First-principles data

- wendwilsonite (Ca2Mg(AsO4)2·2H2O): HSE06 calculated band gap 6.18 eV
- C4H4N2O10V4Zn (#63): HSE06 calculated band gap 1.61 eV
- G-phase Co16Hf6Si7: r2SCAN calculated band gap 0.00 eV
- CuTa2Se6 (C2/m): r2SCAN+rVV10 calculated band gap 0.00 eV
- Ca2LaAu (Pnma): r2SCAN calculated band gap 0.00 eV
- FeOF (#92): HSE06 calculated band gap 3.55 eV
- TiSe2 (#194): HSE06 calculated band gap 0.00 eV [experiment: TiSe2 (P-3m1): band gap 0.07 eV]
- C8H2O4F4·2H2O (#14): HSE06 calculated band gap 4.01 eV
- CeTe2Se (#63): HSE06 calculated band gap 0.00 eV
- AgPt5Pd2 (#55): r2SCAN calculated band gap 0.00 eV
- Np2NaCl8 (#2): r2SCAN+rVV10 calculated band gap 0.13 eV
- BaMnPO4F2 (#14): HSE06 calculated band gap 3.26 eV